formula; space group; case; method; remark; result; lab value
Ba2MgBi2; Cmc21; Sn substituting for Bi (8-fold site), 1 in 12; DFT-r2SCAN; -; "lattice constant a 4.982 Å; lattice constant b 18.79 Å; lattice constant c 8.675 Å; mean distance from the doped site to its 8 nearest neighbours 3.464 Å; change in volume per atom -0.005 %"; -
In₃Pu; Pm-3m; -; DFT (LDA); -; "density of states within about 0.4 eV of the Fermi level 1.604 states/eV per atom; largest spin moment on one atom 5.162 μB"; -
Sn₂MgSb₂; Cmc2₁; (1 1 0) face, film thickness 9.1 Å; DFT (LDA); doubtful: the gap is so narrow that the bands may be crossed or inverted; calculated band gap 0.08 eV; -
Sc₆PTe₃Se₂; C2/m; neutral tellurium-on-selenium antisite, supercell of 36 atoms; HISS; -; density of states within about 0.4 eV of the Fermi level 0.339 states/eV per atom; -
VTa₄HfC₄; P2/m; neutral vacancy on the tantalum sublattice (site 1 of 2), supercell of 30 atoms; r2SCAN+SOC; -; density of states within about 0.4 eV of the Fermi level 0.347 states/eV per atom; -
Ca2AlF8; C2/m; (100) surface, 4.4 Å film; WC; doubtful: the average over energy may be far from the value at the Fermi level itself, and can even change the other way; density of states within about 0.2 eV of the Fermi level 0.598 states/eV per atom; -
WTaSi₄; P4/mmm; (1 1 0) face, film thickness 9.1 Å; DFT-PBEsol; -; surface energy 2.53 J/m²; -
GaIr₅Mg₂B₂; P4/mbm; indium dopant on a gallium site, 1 of 4 replaced; rev-vdW-DF2; doubtful: it includes the strain energy of another functional's geometry; substitution energy 1.44 eV; -
NiRe2O8; P-3m1; -; r2SCAN+rVV10; -; net moment 0.18 μB per atom; -
SnGeBi₄Te₈; -; sheet; DFT-PBEsol; -; electron affinity 4.33 eV; -
inverse spinel Ga₂CuO₄; Imma; aluminum dopant on a gallium site (4-fold site), 1 of 8 replaced; DFT-PBEsol; -; calculated gap between filled and empty levels 0.000 eV; -
NbY₄N₅; I4; (1 1 0) face, film thickness 15.8 Å; DFT-r2SCAN; -; "mean distance to the nearest neighbour 2.245 Å; distance between the film's outermost nuclei 14.70 Å; shortest distance between two atoms 1.955 Å"; -
PtCoGe; -; (010) film, about 9 Å thick (on the ordered crystal's own axes), with Ni for the outermost Co; HISS; -; "density of states within about 0.2 eV of the Fermi level 0.283 states/eV per atom; spin polarisation near the Fermi level 7.64 %; largest spin moment on one atom 1.806 μB"; -
β-Mo₂HfO₈; C2/c; zirconium dopant on a hafnium site, 1 of 4 replaced; vdW-DF2; doubtful: it includes the strain energy of another functional's geometry; substitution energy 0.22 eV; -
Mn₃V₄GdO₁₂; Im-3; neutral vacancy on the vanadium sublattice, supercell of 40 atoms; DFT-PBEsol; -; "density of states within about 0.4 eV of the Fermi level 0.551 states/eV per atom; spin polarisation near the Fermi level 31.73 %; net spin moment of the cell 48.95 μB; largest spin moment on one atom 6.917 μB"; -
AlGaS₃; Pnma; (0 1 0) face, film thickness 7.1 Å; DFT (LDA); -; ionization potential 6.61 eV; -
ZrBa₆S₈; Fm-3m; -; DFT-r2SCAN; -; lattice constant a 12.58 Å; -
InCuAg₄; P4/mmm; (1 1 0) face, film thickness 4.2 Å; DFT (LDA); doubtful: it includes the strain energy of another functional's geometry; surface energy 1.19 J/m²; -
1T-TaS₂; -; nickel dopant on a tantalum site, 1 of 9 replaced; r2SCAN+rVV10; -; "density of states within about 0.4 eV of the Fermi level 0.382 states/eV per atom; spin polarisation near the Fermi level -3.31 %; net spin moment of the cell 2.117 μB; largest spin moment on one atom 1.333 μB"; -
SiAs; -; neutral arsenic-on-silicon antisite (site 2 of 3) in a sheet, supercell of 36 atoms; DFT-r2SCAN; -; "height between the outermost atoms 4.876 Å; mean outward shift of the defect site's first shell of neighbours 0.134 Å; largest shift of a host atom 0.200 Å"; -
BaCaAu2; Fm-3m; neutral Au-on-Ca antisite, 32-atom cell; DFT-r2SCAN; -; "mean outward shift of the defect site's first shell of neighbours 0.234 Å; largest shift of a host atom 0.242 Å"; -
Ag₄CaSrGe₂S₈; P222; -; DFT-r2SCAN; -; volume 22.2 Å³ per atom; -
Zn₂BeSSe₂; Imm2; (1 0 0) face, film thickness 3.8 Å; DFT-HSE06; -; surface energy 0.28 J/m²; -
InGeTe₃; P2₁/m; -; DFT-HSE06; -; calculated band gap 0.00 eV; -
Sc₂C; P-3m1; silicon dopant on a carbon site, 1 of 9 replaced; DFT-PBEsol; -; density of states within about 0.4 eV of the Fermi level 0.852 states/eV per atom; -
Sn₆LaMg; P4/mmm; neutral magnesium-on-lanthanum antisite, supercell of 32 atoms; r2SCAN-L; -; density of states within about 0.4 eV of the Fermi level 0.466 states/eV per atom; -
AlGa₂InO₆; R-3; (11-20) face, film thickness 7.8 Å; DFT-HSE06; -; calculated smallest direct gap 3.800 eV; -
In₂IrO₆; Pnnm; (1 0 0) face, film thickness 10.0 Å; HISS+SOC; -; density of states within about 0.2 eV of the Fermi level 0.299 states/eV per atom; -
Sn₃PtRh₂La₃; P31m; neutral platinum-on-rhodium antisite, supercell of 27 atoms; DFT-PBEsol; -; density of states within about 0.4 eV of the Fermi level 0.477 states/eV per atom; -
GaCl; C2/m; sheet, 1-layer; r2SCAN+D3(BJ); -; hole mass (harmonic mean over directions) 0.118 m_e; -
Y₂SiSe; R-3m; (11-20) face, film thickness 12.1 Å; DFT-HSE06; -; calculated band gap 0.00 eV; -
FePd3; I4/mmm; -; DFT-r2SCAN; -; "density of states within about 0.4 eV of the Fermi level 0.669 states/eV per atom; spin polarisation near the Fermi level -39.40 %; largest spin moment on one atom 3.443 μB"; FePd3 (ordered AuCu3 type, Pm-3m): ordered moment 2.73 μB (for Fe)